Computed values

compound, symmetry, case, theory, remark, result, experiment
Y9In3O2, P-3m1, "Pb incorporated on the In sublattice (Pb_In) (site 1 of 2), 1 in 6", PBEsol, -, density of states within about 0.4 eV of the Fermi level 0.792 states/eV per atom, -
ZrAu2Ga, Fm-3m, "Cd substituting for Au, 1 in 16", PBEsol, -, density of states within about 0.4 eV of the Fermi level 0.392 states/eV per atom, -
Ga3NPAs, P3m1, "neutral missing P atom (V_P) (site 1 of 2), 48-atom cell, from the pure elements", r2SCAN+D3(BJ)-ATM, doubtful, defect formation energy 3.28 eV, -
SnCl2, C2/m, "neutral missing Cl atom (V_Cl) (site 2 of 3), 27-atom cell", optB86b-vdW, -, calculated widest gap near the Fermi level 1.148 eV; calculated gap between filled and empty levels 0.283 eV, "undoped SnCl2 (Pnma): band gap = 3.9 eV (300 K, diffuse reflectance)"
wolframite InNbO4, -, "Ag incorporated on the Nb sublattice (Ag_Nb), 1 in 4", r2SCAN, -, lattice constant a 4.840 Å; lattice constant b 5.768 Å; lattice constant c 5.186 Å; mean distance from the doped site to its 6 nearest neighbours 2.016 Å; change in volume per atom -0.301 %, -
Ti11PbAl4O2, Pm, close pair, PET-OMat-S (machine-learned potential), -, interaction energy of the pair (negative for attraction) 0.165 eV, -
ordered PtSe1.5Te0.25S0.25, Cm, -, r2SCAN+D3(BJ), -, density of states within about 0.4 eV of the Fermi level 0.238 states/eV per atom; energy of mixing from Pt2Se3Te and Pt2Se3S in the C2/m structure 3.217 meV/atom, -
413 MAX phase Ti4AlN3, -, -, SevenNet-0 (machine-learned potential), -, energy of formation -1.51 eV/atom, -